{"formula": "Al1 Y3", "sg": "P63/mmc", "xc": "r2SCAN", "calculated band gap [eV]": 0.0}
{"formula": "AgZn2GaSe4", "sg": "I-42m", "xc": "HSE06", "magnetic moment [μB/atom]": 0.0}
{"formula": "N4 Th1 Y3", "sg": "Cmmm", "case": "(010)-oriented surface", "xc": "r2SCAN", "surface energy [J/m2]": 1.1}
{"formula": "Ta8 W1", "sg": "I4/mmm", "xc": "r²SCAN+rVV10, for the best-conducting or the mean polarisation", "remark": "above a zero of ε1 at 2.08 eV that is too damped to count", "energy of the lowest plasmon for the best-conducting or the mean polarisation [eV]": 22.75}
{"formula": "Zr3O", "sg": "R-3c", "observed": "volume = 17.83 Å³/atom (diffraction)", "xc": "r2SCAN", "volume [Å³/atom]": 18}
{"formula": "Cr1 O7 P2", "sg": "P21", "xc": "HSE06", "remark": "without scattering by spins", "lattice thermal conductivity along a at 300 K by the Boltzmann equation in HSE06 [W/(m K)]": 6.26, "lattice thermal conductivity along b at 300 K by the Boltzmann equation in HSE06 [W/(m K)]": 4.17, "lattice thermal conductivity along c at 300 K by the Boltzmann equation in HSE06 [W/(m K)]": 4.02, "mean lattice thermal conductivity with one isotope of each element at 300 K by the Boltzmann equation in HSE06 [W/(m K)]": 4.70, "lattice thermal conductivity in its best direction at 300 K by the Boltzmann equation in HSE06 [W/(m K)]": 6.31}
{"formula": "CdSnGeAsP", "sg": "P1", "xc": "HSEsol", "formation energy [eV/atom]": 0.0}
{"formula": "Bi1 Br1 Sb1 Se1", "sg": "R-3m", "case": "temperature: 300", "xc": "Boltzmann equation in PET-MAD, on a structure that the potential relaxed and DFT didn't", "mean lattice thermal conductivity at 300 K by the Boltzmann equation in a learned potential [W/(m K)]": 2.61, "mean lattice thermal conductivity with one isotope of each element at 300 K by the Boltzmann equation in a learned potential [W/(m K)]": 2.63, "mean width of the phonons, as a share of their frequency, at 300 K by the Boltzmann equation in a learned potential [%]": 3.11, "share of the lattice thermal conductivity that is tunnelling between modes at 300 K by the Boltzmann equation in a learned potential [%]": 2.28, "share of the heat-carrying phonons' scattering that is by four-phonon collisions at 300 K by the Boltzmann equation in a learned potential [%]": 12.9, "free path beyond which half of the heat is carried at 300 K by the Boltzmann equation in a learned potential [nm]": 24.9}
{"formula": "Sc4C", "sg": "P-3m1", "xc": "r2SCAN", "density [g/cm³]": 3.03, "energy above competing phases [meV/atom]": 87, "cohesive energy [eV/atom]": 5.00, "states at Fermi level [per eV per atom]": 0.59}
{"formula": "A15 Nb3Ge", "sg": "Pm-3n", "case": "(111)-oriented surface", "xc": "r2SCAN", "surface energy [J/m2]": 2.0}
{"formula": "Al1 Sb1 Se3", "sg": "Cmc21", "case": "(010)-oriented surface", "xc": "r²SCAN+rVV10", "ionization potential [eV]": 5.6}
{"formula": "calcium-ferrite-type CaGa2O4", "sg": "Pnma", "observed": "CaGa2O4 (P21/c): volume = 13.29 Å³/atom (diffraction)", "xc": "HSEsol", "volume [Å³/atom]": 10}
{"formula": "C1 Zn1 Zr2", "sg": "Cmcm", "xc": "r2SCAN", "density [g/cm³]": 6.60, "energy above competing phases [meV/atom]": 10, "states at Fermi level [per eV per atom]": 0.37}
{"formula": "La2 O2 Te1", "sg": "I4/mmm", "xc": "r²SCAN+rVV10", "magnetic moment [μB/atom]": 0.0}
{"formula": "α-MnMoO4", "sg": "C2/m", "case": "gap: HSE06, wavelength: 248, period: 100, width: 30, height: 150", "xc": "r²SCAN+U with the gap of HSE06, with independent particles", "film's refractive index n at 248 nm": 2.54, "film's extinction coefficient k at 248 nm": 0.13}
{"formula": "Ca3 N1 Sb1", "sg": "Pm-3m", "case": "(110)-oriented surface", "xc": "r2SCAN", "ionization potential [eV]": 1.9}